compound & symmetry & system & functional & remark & result & observed \\
\hline
orthorhombic HNaO & - & +1.5% equibiaxial strain in (001) & r2SCAN meta-GGA & - & (001) out-of-plane strain -0.556 % & - \\
Mg2ZnS3 & P3m1 & - & MACE-MPA-0 (machine-learned potential) & - & formation energy per atom -1.21 eV per atom & - \\
As2Fe6P & Imm2, orthorhombic & - & DFT (PBE) & - & magnetic moment 1.05 μB/atom & - \\
Fe & Fm-3m, cubic & - & PET-OMat-S (machine-learned potential) & - & Voigt–Reuss–Hill shear modulus 99.85 GPa; modulus of elasticity (Hill average) 229.2 GPa; c11 168.2 GPa; c12 78.36 GPa; c44 169.0 GPa; VRH Poisson's ratio 0.147 & Fe (Im-3m): shear modulus = 82 GPa (polycrystal, electrolytic), Young's modulus = 206 GPa (293 K); Fe (α, bcc, Im-3m): Poisson's ratio = 0.28 \\
GePt3Si3Ti & Pm, monoclinic & - & DFT (PBE) & - & unit-cell edge length a 5.590 Å; b-axis lattice constant 3.630 Å; c-axis length 6.295 Å; mass density 10.27 g cm⁻³; average nearest-neighbor distance 2.466 Å; ∠(a, c) of the conventional cell 90.19 ° & - \\
PtS2 & - & two-dimensional (2D) nanosheet & DFT (PBEsol) & without LO-TO splitting & highest-frequency Γ mode without LO–TO splitting 336 cm-1 & - \\
cubic HgTe & F-43m, cubic & - & PBE+D3 & without LO-TO splitting & highest-frequency Γ mode without LO–TO splitting 113 cm-1 & HgTe (zinc blende, F-43m): highest zone-centre phonon = 116 cm⁻¹ (film, 1.5 K, resonant Raman scattering) \\
ordered Ba0.5Sr0.5O2 & I422, tetragonal & - & PBEsol+D3 & - & volume per atom 14.7 Å³ per atom & - \\
AgNaO2 & C2/m, monoclinic & +1.5% shear, axes [010] and [100] & vdW-DF-C09 & - & energy relative to the unstrained structure 0.214 meV atom⁻¹; τ_shear 0.356 GPa & - \\
Al2Ga3InN6 & P3m1, trigonal & +1.2% equibiaxial strain in (0001) & DFT (PBE) & - & harmonic average of the effective mass of holes over crystal directions 0.609 mₑ; energy relative to the unstrained structure 3.699 meV atom⁻¹; mean biaxial stress (tension positive) 4.142 GPa & - \\
Ag5Al5Cu2 & P3m1, trigonal & - & rev-vdW-DF2 & - & volume per atom 15.9 Å³ per atom & - \\
ordered Si2.5Ge0.5N4 & Pm, monoclinic & - & r2SCAN meta-GGA & doubtful: it includes the strain energy of another functional's geometry & formation energy per atom -1.12 eV per atom & - \\